Computed values

* Mo3 Rh1 (Immm): MACE-MPA-0 (machine-learned potential) Hill-averaged shear modulus GH 59.15 GPa, aggregate Young's modulus Y (VRH) 165.4 GPa, Voigt-Reuss-Hill Poisson ratio ν_VRH 0.398, longitudinal wave speed cL in a polycrystal 5.750 km s⁻¹, transverse acoustic velocity vT in polycrystalline form 2.367 km s⁻¹, θD from the mean sound velocity 320.8 K
* Cd1 Cl6 Sn1 (R-3): DFT-PBEsol Hill-averaged shear modulus GH 14.34 GPa, aggregate Young's modulus Y (VRH) 36.06 GPa, stiffness matrix element C11 38.38 GPa, stiffness matrix element C12 10.84 GPa, stiffness matrix element C13 19.50 GPa
* Mg3 Pt1 Si2 Y3 (P-62m): PET-OMat-S (machine-learned potential) Hill-averaged shear modulus GH 52.59 GPa, aggregate Young's modulus Y (VRH) 128.7 GPa, stiffness matrix element C11 141.0 GPa, stiffness matrix element C12 34.98 GPa, stiffness matrix element C13 54.12 GPa, stiffness matrix element C33 128.9 GPa
* Ge1 O8 Pb3 (R-3): DFT-PBEsol Hill-averaged shear modulus GH 69.23 GPa, aggregate Young's modulus Y (VRH) 182.6 GPa, stiffness matrix element C11 276.7 GPa, stiffness matrix element C12 133.0 GPa, stiffness matrix element C13 96.42 GPa, stiffness matrix element C33 305.6 GPa
* Au3 Cu1 Hf2 (P4mm): MACE-MPA-0 (machine-learned potential) Hill-averaged shear modulus GH 24.91 GPa, aggregate Young's modulus Y (VRH) 70.86 GPa, stiffness matrix element C11 153.2 GPa, stiffness matrix element C12 152.5 GPa, stiffness matrix element C13 125.0 GPa, stiffness matrix element C33 287.7 GPa
* cubic antiperovskite Sr3SiO (Pm-3m): DFT-PBEsol Hill-averaged shear modulus GH 41.32 GPa, aggregate Young's modulus Y (VRH) 98.20 GPa, stiffness matrix element C11 111.4 GPa, stiffness matrix element C12 23.04 GPa, stiffness matrix element C44 39.51 GPa, highest zone-center phonon frequency of the computed cell 362.9 cm^-1
* marcasite FeS2 (Pnnm), at 8 GPa: PET-OMAD-S (machine-learned potential) Hill-averaged shear modulus GH 134.2 GPa, aggregate Young's modulus Y (VRH) 325.0 GPa, Voigt-Reuss-Hill Poisson ratio ν_VRH 0.211, longitudinal wave speed cL in a polycrystal 8.277 km s⁻¹, transverse acoustic velocity vT in polycrystalline form 5.010 km s⁻¹, θD from the mean sound velocity 711.9 K; vs measured: FeS2 (Pa-3) at ambient pressure: shear modulus 125.7 GPa (295 K, Voigt-Reuss-Hill average of measured elastic constants); FeS2 (phase not stated) at ambient pressure: Debye temperature 645 K (22 to 57 K, calorimetric, mean value fitted over temperature range); FeS2 (pyrite, Pa-3) at ambient pressure: Young's modulus 286.8 GPa (298 K, average value), Poisson's ratio 0.137, longitudinal speed of sound 8000 m/s, or 8 km/s (average P-wave velocity of mineral), transverse speed of sound 5.05 km/s (mean value for mineral)
* YLuV2O8 (I-4m2): DFT-PBEsol Hill-averaged shear modulus GH 52.99 GPa, aggregate Young's modulus Y (VRH) 141.4 GPa, stiffness matrix element C11 256.6 GPa, stiffness matrix element C12 53.18 GPa, stiffness matrix element C13 90.03 GPa